First-principles data

| Crystal | Space group | Theory | Calculated band gap E$_g$ [eV] | lab value |
|---|---|---|---|---|
| rock-salt GeSe | Fm-3m | HSE06 hybrid DFT | 0.15 | GeSe (orthorhombic distorted rocksalt, Pnma): band gap 1.1 eV |
| CaMg$_3$Ga$_4$ | P4/mmm | r2SCAN meta-GGA | 0.00 | - |
| CuAuSi | F-43m | r2SCAN meta-GGA | 0.00 | - |
| Hf$_4$GaN$_2$ | Cmcm | r2SCAN meta-GGA | 0.00 | - |
| Ba3ScAs3 | P21/c | HSE06 hybrid DFT | 1.94 | - |
| CaTi$_2$O$_4$ | Pnma | HSE06 hybrid DFT | 2.11 | - |
| LaAu$_6$Al$_3$ | P1 | r2SCAN meta-GGA | 0.00 | - |
| La$_4$Pd$_{12}$Ga | Im-3m | r2SCAN meta-GGA | 0.00 | - |
| Sc$_3$TaFe$_8$ | R3m | r2SCAN meta-GGA | 0.00 | - |
| CaMg(SO4)2 | P-3m1 | HSE06 hybrid DFT | 7.81 | - |
| LiCa2PuTe4 | P2/m | HSE06 hybrid DFT | 1.43 | - |
| K$_2$Na$_2$CeO$_4$ | C2/m | HSE06 hybrid DFT | 3.72 | - |
| cubic Sr$_2$CaWO$_6$ | - | GW (G0W0 from r2SCAN) | 4.87 | Sr2CaWO6 (double perovskite, P21/c): band gap 3.51 eV (powder, optical gap quoted from earlier work) |
| Co$_3$Rh$_2$Se$_8$ | C2/m | HSE06 hybrid DFT | 0.00 | - |
| V$_2$Cr$_4$Ga$_3$N$_3$ | C2/c | r2SCAN meta-GGA | 0.00 | - |
| FrRb$_4$Au$_5$ | P4/mmm | r2SCAN meta-GGA | 0.66 | - |